Computed values

| Crystal | Symmetry | System | experimental value | Theory | Remark | Result |
|---|---|---|---|---|---|---|
| Sb2SeTe2 | - | sheet, +3% biaxial strain in its plane | - | PBE+D3 | doubtful | ionization potential 5.69 eV |
| ScAl5N6 | C2/m, monoclinic | - | - | PET-OMat-S+D3(BJ) (machine-learned potential) | - | lowest zone-center optical phonon frequency (negative if imaginary) 251.2 cm^-1 |
| alpha-selenium monobromide | - | +1.6% (010) biaxial strain, out-of-plane dimension fixed | - | rev-vdW-DF2 | - | mean NN distance 2.398 Å; smallest first-neighbour distance of bromine 2.463 Å; longest Br–neighbour distance in the first coordination sphere 2.463 Å |
| ScCu2InO4 | C2/m, monoclinic | under biaxial strain of +1% in the (010) plane | - | r2SCAN | - | atomic volume 13.5 Å^3/atom |
| ordered GeS0.5Se1.5 | C2, monoclinic | under biaxial strain of -2.4% in the (001) plane | - | r2SCAN | - | unit-cell parameter a 8.119 Å; b lattice parameter 9.183 Å; lattice constant c 8.536 Å; crystallographic density Dx 4.324 g/cm3; mean NN distance 2.308 Å; smallest first-neighbour distance of selenium 2.358 Å |
| lonsdaleite-type tin | - | - | Sn (I41/amd): volume = 27.06 Å³/atom (298 K, diffraction) | rSCAN | - | atomic volume 35.3 Å^3/atom |
| Ga2AlAs3 | P3m1 | -2.4% biaxial strain in the (10-10) plane | - | GFN1-xTB (tight binding) | - | lowest zone-center optical phonon frequency (negative if imaginary) 38.62 cm^-1 |
| InB3N2P2 | P3m1, trigonal | - | - | rev-vdW-DF2 | - | crystallographic density Dx 3.490 g/cm3; mean NN distance 1.866 Å; unit-cell parameter a 3.139 Å; lattice constant c 13.22 Å; average distance from the In site to its 3 nearest neighbors 2.018 Å |
| Pb3SnTe4 | P4/mmm, tetragonal | under biaxial strain of +1.2% in the (001) plane | - | PBE | - | atomic volume 35.6 Å^3/atom |
| ScAuZn | Cmcm, orthorhombic | - | - | PBEsol | - | calculated energy band gap 0.00 eV |
| zirconia (ZrO2) | Pca21, orthorhombic | at 8 GPa | ZrO2 (Pca21) at ambient pressure: volume = 11.28 Å³/atom (diffraction) | PBE | - | atomic volume 11.2 Å^3/atom |
| MgPbO2 | P4mm, tetragonal | - | - | rev-vdW-DF2 | - | hole effective mass mh* harmonically averaged over directions 1.458 m_0 |
| rutile germanium dioxide | P42/mnm, tetragonal | under biaxial strain of +0.5% in the (001) plane | - | PBEsol | - | hole effective mass mh* harmonically averaged over directions 1.276 m_0; total energy per atom referenced to zero strain 0.401 meV/atom; mean in-plane stress (negative in compression) 1.752 GPa |
| NaZnO4 | P2/m, monoclinic | - | - | SevenNet-l3i5 (machine-learned potential) | - | lowest zone-center optical phonon frequency (negative if imaginary) 97.68 cm^-1 |
| ordered GaP0.25Sb0.75 | Pmm2, orthorhombic | - | - | r2SCAN | - | crystallographic density Dx 5.295 g/cm3; mean NN distance 2.514 Å; unit-cell parameter a 4.220 Å; b lattice parameter 8.450 Å; lattice constant c 5.937 Å; average distance from the Ga site to its 4 nearest neighbors 2.584 Å |
| ordered Ga0.875Al0.125Sb | Pmm2, orthorhombic | under biaxial strain of -2.4% in the (001) plane | - | PBEsol | - | total energy per atom referenced to zero strain 9.419 meV/atom; mean in-plane stress (negative in compression) -2.211 GPa |
| Hg3STe2 | P3m1 | +1.5% uniaxial strain along [0001], other dimensions held | - | PBEsol | - | mean NN distance 2.696 Å; smallest first-neighbour distance of sulfur 2.549 Å; longest S–neighbour distance in the first coordination sphere 2.672 Å |
| ordered Hf0.5Zr0.5O2 | P-4m2, tetragonal | - | - | MACE-MPA-0 (machine-learned potential) | - | atomic volume 11.5 Å^3/atom |
| NiO | I-4m2 | - | - | PBE | not the ground state | net magnetic moment μ 0.00 μB per atom |
| HfSiC2 | P3m1 | - | - | LDA | doubtful: it includes the strain energy of another functional's geometry | formation enthalpy -0.05 eV per atom |
| ordered In0.25Ga0.25Al0.5P | R3m, rhombohedral | under biaxial strain of -0.75% in the (10-10) plane | - | GFN1-xTB (tight binding) | - | atomic volume 22.6 Å^3/atom |
| HfW2CN2 | P3m1 | at 2 GPa | - | r2SCAN | - | electronic density of states near the Fermi level (within about 0.4 eV) 0.434 states/eV per atom |
| tin dioxide (SnO2) | Fd-3m, cubic | - | SnO2 (P42/mnm): electron mass = 0.3 m_e (density-of-states) | WC | - | electron effective mass 0.24 m_0 |
| InGaAlN3 | P3m1, trigonal | under biaxial strain of -0.75% in the (0001) plane | - | MACE-MPA-0 (machine-learned potential) | - | total energy per atom referenced to zero strain 1.605 meV/atom; mean in-plane stress (negative in compression) -2.759 GPa |
| AgAl3 | C2/m | started as C2/m | - | PBE | - | atomic volume 16.8 Å^3/atom |
| scandium niobate (ScNbO4) | Cmmm, orthorhombic | - | - | PBEsol | - | incompressibility 199 GPa |
| silver aluminum sulfide (AgAlS2) | P3m1, trigonal | under uniaxial strain of +2% in the [1-100] direction | - | r2SCAN | doubtful | hole effective mass mh* harmonically averaged over directions 0.805 m_0 |
| MnFeCo6 | P4/mmm, tetragonal | - | - | PBEsol | - | electronic density of states near the Fermi level (within about 0.2 eV) 1.591 states/eV per atom; largest local spin magnetic moment μ_spin 2.471 Bohr magnetons |
| tungsten trisulfide (WS3) | Pm-3m, cubic | under biaxial strain of +3% in the (001) plane | - | r2SCAN | doubtful | lowest zone-center optical phonon frequency (negative if imaginary) -147.1 cm^-1 |
| AuAlMn2O6 | Pmm2, orthorhombic | at 5 GPa | - | PBEsol | - | electronic density of states near the Fermi level (within about 0.2 eV) 0.390 states/eV per atom; degree of spin polarisation around EF 78.81 %; largest local spin magnetic moment μ_spin 3.133 Bohr magnetons |
| CoZrP2 | P4/nmm | +2% uniaxial strain along [001] | - | PBE | - | atomic volume 14.5 Å^3/atom |
| Ba3Ru2O7 | I4/mmm, tetragonal | constrained to the Sr3Ru2O7 lattice | - | PBE | - | calculated energy band gap 0.00 eV |